compound  symmetry  case  method  volume [Å³/atom]  experiment
tetragonal Bi2CdS4  I-42d, no. 122  at 4 GPa  PET-OMat-S (machine-learned potential)  24  -
Pb4S3Se  Pmmm  -  PBE  28  -
cubic SnH2  Fm-3m, no. 225  -  PBEsol  12  -
NaHgSc2Te4  P4/mmm  -  PBEsol  27  -
alpha-cristobalite SiO2  P4_12_12, no. 92  +1.2% biaxial strain in the (001) plane  non-SCC DFTB (tight binding)  14  unstrained SiO2 (P41212): volume = 14.11 Å³/atom (10 K, diffraction)
orthorhombic MnFe2Pt  Pmm2, no. 25  +3% biaxial strain in the (100) plane  PBE  14  -
rhombohedral ordered Mg0.5Cd0.5S  R3m, no. 160  -  PBEsol  24  -
MnFeNi2  Pmmm  -1.2% uniaxial strain along [001]  PET-OMat-S (machine-learned potential)  12  -
trigonal NbMoSe3Te  P3m1, no. 156  -1% biaxial strain in the (0001) plane  rev-vdW-DF2  22  -
tetragonal CdSn4S2Te3  I4mm, no. 107  at 1 GPa  r2SCAN  28  -
rhombohedral CoNi2Cu  R3m, no. 160  +2.4% uniaxial strain along [11-20]  EAM (force field)  11  -
orthorhombic ordered Hg0.5Zn0.5S0.5Te0.5  Pmm2, no. 25  +1.6% biaxial strain in the (001) plane  Stillinger-Weber (force field)  27  -
monoclinic ordered Mg0.25Zn0.75O  Cm, no. 8  -  BLYP  13  -
hexagonal ordered Ge0.75Si0.25  P-6m2, no. 187  +2% uniaxial strain along [0001]  GFN1-xTB (tight binding)  24  -
Bi2TeSe  P3m1  +1.5% biaxial strain in the (0001) plane  PBE+D3(BJ)  32  -
CsO3Cl  Pmn21  -  PET-OMAD-S+D3(BJ) (machine-learned potential)  18  CsO3Cl (R3m): volume = 19.67 Å³/atom (298 K, diffraction)
tetragonal NaLaS2  I4_1/amd, no. 141  started as I41/amd  SevenNet-0+D3(BJ) (machine-learned potential)  24  -
rhombohedral LaTaP2I2  R-3m, no. 166  -  PBE  26  -
monoclinic ZrGeO4  P2_1/m, no. 11  at 6 GPa  MACE-MPA-0 (machine-learned potential)  11  ZrGeO4 (I41/a) at ambient pressure: volume = 10.41 Å³/atom (diffraction)
cubic K2ScBO4  F-43m, no. 216  -  PBEsol  15  -
Si2CGe  P-4m2  -  PBE  15  -
tetragonal BaPb2Sn3O9  P4/mmm, no. 123  +4.5% uniaxial strain along [110]  SevenNet-l3i5 (machine-learned potential)  15  -
tetragonal ordered In0.5Ga0.5Se  P4/mmm, no. 123  -  PBEsol  23  -
hexagonal MnSTe  P-6m2, no. 187  -  rev-vdW-DF2  19  -